First-principles data

Within PBEsol+D3(BJ), a sheet of Al2SeS in P63mc (2 layers) is found to have a cleavage energy of 0.4 J m⁻².

Within DFT (LDA), the (111) face of CaF2-type cobalt disilicide (9.2 Å film) is found to have a density of electronic states g(E) within roughly 0.2 eV on either side of the Fermi level of 0.685 states/eV per atom.

The (110) surface of MnAu2Al in Fm-3m (6.8 Å film) was studied in PW91, where its density of electronic states g(E) within roughly 0.2 eV on either side of the Fermi level equals 0.487 states/eV per atom, its spin polarization near the Fermi level equals -16.99 % and its largest local spin magnetic moment μ_spin equals 4.365 Bohr magnetons.

The (010) surface of MnP-type PdSi in Pnma (6.9 Å film) was studied in DFT-PBEsol (remark: doubtful: it includes the strain energy of another functional's geometry), where its specific surface energy equals 1.6 J m⁻².

Within DFT (LDA), Ga5InAs3Sb3 in #8 (remark: doubtful: it includes the strain energy of another functional's geometry) is found to have an E_form of -0.2 eV atom⁻¹.

Within DFT-PBE, L12-ordered Pd3Ni is found to have a density of electronic states g(E) within roughly 0.4 eV on either side of the Fermi level of 1.554 states/eV per atom, a spin polarization near the Fermi level of -48.47 %, a largest local spin magnetic moment μ_spin of 0.870 Bohr magnetons and a mixing energy relative to Ni and Pd in the Fm-3m structure of 28.77 meV/atom.

As measured, PVO4 (Cmcm) has an ordered moment of 0.8 μB (for V, at 2 K, by neutron diffraction, on a powder). Within WC, PVO4 in #82 is found to have a largest local spin magnetic moment μ_spin of 1.828 Bohr magnetons.

Within DFT (LDA), a two-dimensional structure of Mo2WS6 in #8 (1 layer) is found to have an electron affinity χ of 4.4 eV.

A neutral S vacancy in In4Se3S in P3m1 (32-atom cell) was studied in PBE+D3(BJ), where its average outward displacement of the defect's nearest neighbors equals -0.239 Å and its greatest distance moved by any host atom equals 0.239 Å.

Sulfur at the bromine position in indium oxide bromide in #59 (25% S) was studied in PBE0@PBE (remark: doubtful), where its calculated largest energy gap near the Fermi level equals 2.168 eV.

Within PET-OMAD-S (machine-learned potential), neutral interstitial silver in metallic silver in #225 (27-atom cell, from the pure elements) is found to have a ΔEf of 5.1 eV.

Within DFT-PBE, a neutral vacant antimony site in aluminium antimonide in #119 (under +1.6% of biaxial strain in the (001) plane, 54-atom cell, Al-rich) (remark: doubtful: it includes the strain energy of another functional's geometry) is found to have a ΔEf of 3.0 eV.